{"compound": "Li2TaNbO6", "space_group": "I4mm", "system": "(001) plane strained biaxially by +0.75%", "method": "PET-OMat-S+D3(BJ) (machine-learned potential)", "volume [Å³ per atom]": 12.8}
{"compound": "CsCl-type CoFe", "method": "EAM (force field)", "volume [Å³ per atom]": 11.4, "measured": "volume = 11.66 Å³/atom (diffraction)"}
{"compound": "matlockite-type BaFI", "space_group": "P4/nmm", "method": "r2SCAN", "volume [Å³ per atom]": 29.2, "measured": "volume = 28.74 Å³/atom (diffraction)"}
{"compound": "AlB2-type hafnium diboride", "space_group": "P6/mmm", "system": "under 4 GPa pressure", "method": "MS2", "volume [Å³ per atom]": 9.6, "measured": "HfB2 (P6/mmm) at ambient pressure: volume = 9.90 Å³/atom (diffraction)"}